Computed values

Formula  Space group  System  Functional  Remark  Result  measured
Ti4IrCu  -  film, in (110) orientation,, about 8 Å thick, with gold in place of the outermost copper  HSE  -  net magnetic moment μ 0.24 μB/atom  -
epsilon-Ti2N  P42/mnm  Ce substituting for Ti, 6.25% Ce  r²SCAN  -  lattice constant a 5.009 Å; length of lattice vector c 3.062 Å; doped-site bond distance d_avg, averaged over the 3 nearest neighbours 2.319 Å; change in cell volume per atom 4.333 %  -
RhSn2  Fm-3m  -  GGA-PBEsol  -  cell volume per atom 21.0 Å³ per atom  RhSn2 (I4/mcm): volume = 19.37 Å³/atom (diffraction)
Y2PdAu3Ga4  P-4m2  neutral Au vacancy (5-fold site), 30-atom cell  HSE  -  near-Fermi-level density of states (DOS, window half-width ≈ 0.4 eV) 0.407 states/eV per atom  -
CaIrGa3  I4mm  -  OFR2  -  near-Fermi-level density of states (DOS, window half-width ≈ 0.4 eV) 0.455 states/eV per atom  -
Ca2Au3InAl4  P-4m2  neutral N interstitial, 30-atom cell, from the pure elements  rev-vdW-DF2  doubtful: it includes the strain energy of another functional's geometry  E_form -0.48 eV  -
Ba2MnAs2O8  P-1  neutral vacancy on the O sublattice (site 2 of 4), supercell of 26 atoms  vdW-DF-cx  -  net magnetic moment of the simulation cell (spin only) 10 μB; maximum local spin moment 4.501 μB  -
Ba2NiB2O6(100) surface  C2/m  12.3 Å slab  AM05  -  VBM depth below vacuum 2.96 eV  -
TaWMo2(010) surface  Immm  4.5 Å slab  r²SCAN+SOC  -  work function 4.60 eV  -
Cs2TlCl5  I4mm  neutral vacancy on the Tl sublattice, supercell of 32 atoms  BEEF-vdW  -  net magnetic moment of the simulation cell (spin only) 1.001 μB; maximum local spin moment 0.270 μB  -
HCdOF  -  film, in (010) orientation,, ~11 Å thick, indexed on the ordered crystal's axes  HSE  -  VBM depth below vacuum 7.94 eV  -
MgYAu2(10-10) surface  P63/mmc  8.0 Å slab  HSE  doubtful: it includes the strain energy of another functional's geometry  surface energy 1.41 J/m2  -
W2ReS3Se3  Cm  sheet, 1 layer  r²SCAN+D3(BJ)  -  formation enthalpy -0.53 eV/atom  -
Ta2AgAl3  P63/mmc  -  SevenNet-0 (machine-learned potential)  -  formation enthalpy -0.17 eV/atom  -
Hf6Sb2As  -  film, in (10-10) orientation,, ~13 Å thick, indexed on the ordered crystal's axes, outermost Hf replaced by Ti  HSE  -  near-Fermi-level density of states (DOS, window half-width ≈ 0.2 eV) 0.431 states/eV per atom; spin polarisation near the Fermi level -13.75 %; maximum local spin moment 0.926 μB  -
HfNbN2  Pbcm  neutral Hf-on-Nb antisite defect, supercell of 32 atoms  r²SCAN  -  near-Fermi-level density of states (DOS, window half-width ≈ 0.4 eV) 0.299 states/eV per atom  -
CaZn4Al2(101) surface  I4/mmm  12.3 Å slab  r²SCAN+D3(BJ)-ATM  -  surface energy 1.04 J/m2  -
RbFeO6I  P312  neutral I interstitial, 27-atom cell  LDA+U  doubtful: the moment doesn't fit the electron count, so bands are partly filled on this k-mesh  net magnetic moment of the simulation cell (spin only) 12.02 μB; maximum local spin moment 3.619 μB  -
KCrO2(11-20) surface  P63/mmc  4.6 Å slab  HSE  not the ground state  VBM depth below vacuum 3.04 eV  -
tetragonal rutile VO2(101) surface  -  9.5 Å slab  HSEsol  -  net magnetic moment μ 0.33 μB/atom  -
NbWSi3C5  P3m1  C-site B (site 4 of 5), site fraction 1/20  r²SCAN  -  lattice constant a 3.143 Å; length of lattice vector c 13.57 Å; doped-site bond distance d_avg, averaged over the 4 nearest neighbours 2.105 Å; change in cell volume per atom 0.355 %  -
PtS2Cl2  C2/m  free-standing 2D crystal, 2-layer  r²SCAN+D3(BJ)  -  cleavage energy 0.30 J/m2  -
GeTe  P21  -  r²SCAN+D3(BJ)  -  VRH shear modulus G 15.54 GPa; VRH-averaged elastic modulus E 38.65 GPa; Poisson's ratio (Hill) 0.244  GeTe (R3m): shear modulus = 20 GPa (resonant ultrasound spectroscopy at room temperature); GeTe (rhombohedral, R3m): Young's modulus = 58.5 GPa (ceramic, 300 K, derived from ultrasonic sound velocities), Poisson's ratio = 0.25 (ceramic, 300 K, derived from ultrasonic sound velocities)
AgInZrTe3(010) surface  P21/m  4.1 Å slab  PET-OMat-S (machine-learned potential)  -  surface energy 0.19 J/m2  -
MgCu2SiSe3Te(010) surface  Cm  8.2 Å slab  DFT-LDA  -  computed Eg (direct) 1.475 eV  -
Co3ZnC  R-3m  Zn-site Ga, site fraction 1/7  GGA-PBEsol  -  near-Fermi-level density of states (DOS, window half-width ≈ 0.4 eV) 0.946 states/eV per atom; spin polarisation near the Fermi level -24.16 %; net magnetic moment of the simulation cell (spin only) 6.169 μB; maximum local spin moment 0.340 μB  -
Y2NO  R-3m  N-site C, site fraction 1/7  MS-PBEl  -  near-Fermi-level density of states (DOS, window half-width ≈ 0.4 eV) 0.238 states/eV per atom  -
Cd4TeS2Se  Cm  -  PBEsol+D3(BJ)  -  harmonic average of the effective mass of holes over crystal directions 0.241 m_e; energy of mixing ΔE_mix (reference states: Cd4S3Se and Cd4Te3Se, both in space group Cm) 18.85 meV per atom  -
Pt3Al2(0001) surface  P63/mmc  19.4 Å slab  HSE12  -  work function 4.82 eV  -
Ti2VCN2(001) surface  I4/mmm  12.7 Å slab  r²SCAN  -  near-Fermi-level density of states (DOS, window half-width ≈ 0.2 eV) 0.435 states/eV per atom  -
Ag2Cr2SiS6  C2/m  (010) surface, 15.4 Å film  r²SCAN+rVV10  not the ground state  maximum local spin moment 2.863 μB  -
ordered TiTa0.5Nb0.5C2  I4/mmm  neutral vacancy on the C sublattice (next to 1 Nb, 1 Ta and 4 Ti), supercell of 32 atoms  optB88-vdW  -  near-Fermi-level density of states (DOS, window half-width ≈ 0.4 eV) 0.322 states/eV per atom  -